DFT results

Crystal  Space group  System  Method  Remark  Result  measured
α-SnO  -  -  PBE+D3(BJ)  -  formation energy per atom -1.3 eV per atom  formation enthalpy = -280.7 kJ/mol (298 K)
monoclinic ZnI2O6  No. 4  Si atom occupying an I lattice site (site 1 of 2), Si doping level: 25%  DFT-r2SCAN  -  theoretical width of the largest electronic gap close to EF 3.048 eV; theoretical energy separation between the highest filled and lowest empty states 0.000 eV  undoped ZnI2O6 (P21): band gap = 3.9 eV (powder, optical absorption edge)
hexagonal ZnCo  No. 194  (10-10) surface, 4.5 Å slab  DFT-PBE  -  average DOS within approximately ±0.2 eV of the Fermi level 0.959 states/eV per atom; near-EF spin polarization -52.32 %; maximum local spin moment 1.527 μ_B  -
Ni3Sn  P63/mmc  Pb substituting for Sn, 1 in 6  DFT-PBE  -  average DOS within approximately ±0.4 eV of the Fermi level 0.772 states/eV per atom  -
trigonal LiBSe2  No. 156  (11-20) surface, 5.3 Å slab  PBE+D3(BJ)  doubtful: it includes the strain energy of another functional's geometry  specific surface energy 0.1 J m⁻²  -
WMo2  Cmcm  (001) surface, 8.9 Å film  DFT-PBEsol  -  electron work function 4.8 eV  -
orthorhombic Sn3SbAs2  No. 71  -  DFT-r2SCAN  doubtful: it includes the strain energy of another functional's geometry  formation energy per atom 0.0 eV per atom  -
tetragonal SnTaBa2O6  No. 123  H atom occupying an O lattice site (next to 2 Ta), H doping level: 8.33%  DFT-PBEsol  -  average DOS within approximately ±0.4 eV of the Fermi level 0.140 states/eV per atom  -
PbO-type FeTe  -  2D sheet, layer count 4  DFT (LDA)  -  average DOS within approximately ±0.2 eV of the Fermi level 0.849 states/eV per atom; near-EF spin polarization -6.46 %; maximum local spin moment 1.883 μ_B  -
hexagonal FeCo  No. 187  (11-20) surface, 6.2 Å slab  MEAM (force field)  -  specific surface energy 2.3 J m⁻²  -
corundum-type Ga2O3  -  (0001) surface, 4.5 Å slab  HSE06@PBE  -  ionization potential (IP) 7.4 eV  -
mullite-type Al4Bi2O9  -  -  DFT-HSE06  -  theoretical width of the largest electronic gap close to EF 4.065 eV; theoretical energy separation between the highest filled and lowest empty states 4.065 eV  -
SnSiO4  -  (010) film, about 10 Å thick ({110} on the underlying tetragonal axes)  HSEsol  -  ionization potential (IP) 8.2 eV  -
body-centered cubic V  -  (1 1 0) surface, 10.6 Å slab  DFT-PBE  -  average nearest-neighbor distance 2.517 Å; slab thickness between the outermost nuclei 8.219 Å; shortest interatomic distance 2.500 Å  -
Ru2GeSi  P21  -  DFT-PBEsol  -  shortest interatomic distance 2.392 Å  -
trigonal Ga5Al3Te2Se3S3  No. 156  -  PET-OMat-S+D3(BJ) (machine-learned potential)  -  volume 24 Å³/atom  -
BiSbTeSe2  -  2D sheet  DFT-r2SCAN  doubtful  conduction band minimum below the vacuum level 5.0 eV  -
Zr3TiO8  I-42m  neutral O vacancy (4-fold site), 24-atom cell  DFT-PBEsol  -  theoretical width of the largest electronic gap close to EF 2.526 eV; theoretical energy separation between the highest filled and lowest empty states 0.581 eV  -
monoclinic AlGa4As4Sb  No. 8  (0 1 0) surface, 8.1 Å slab  r2SCAN+rVV10  -  ionization potential (IP) 5.2 eV  -
Nb2AsP  Imm2  (010) surface, 6.9 Å film  DFT (LDA)  doubtful: it includes the strain energy of another functional's geometry  specific surface energy 2.9 J m⁻²  -
In2AlGaO6  Pm  -  DFT-PBE  doubtful  harmonic average of the effective mass of holes over crystal directions 1.970 mₑ  -
trigonal Ti2ZrN3  No. 164  -  r2SCAN+rVV10  -  average DOS within approximately ±0.4 eV of the Fermi level 0.373 states/eV per atom  -
quartz-type GeO2  -  (0001) surface, 7.6 Å slab  DFT-PBEsol  -  theoretical VBM–CBM gap 2.7 eV  bulk GeO2 (hexagonal, quartz type, P3121): band gap = 6.6 eV
orthorhombic Zn2CaBa3N4  No. 38  -  DFT-PBE  doubtful  one-third of the trace of the high-frequency dielectric tensor 7.070; long-wavelength index of refraction (isotropic average) 2.659  -